Simulation summary

NiPdCoFe [Pmmm, no. 47] by vdW-DF-cx → net magnetization 1.4 μB/atom [expt.: Fe0.25Co0.25Ni0.25Pd0.25 (alloy, Fm-3m): saturation moment per atom = 1.478 μB (magnetization isotherm at 50 K)]
Lu3Co6Ga2 [Im-3m] by DFT-PBE → net magnetization 0.4 μB/atom
GaCo2Mn [Fm-3m, no. 225], on the lattice of MnCo2Sb by DFT-PBEsol → net magnetization 1.1 μB/atom [expt.: unstrained GaCo2Mn (L21, Fm-3m): saturation moment per atom = 1.01 μB (spontaneous magnetisation at 4.2 or 5 K)]
Ni3LiNa2O6 [P-1, no. 2] by DFT-PBEsol → net magnetization 0.2 μB/atom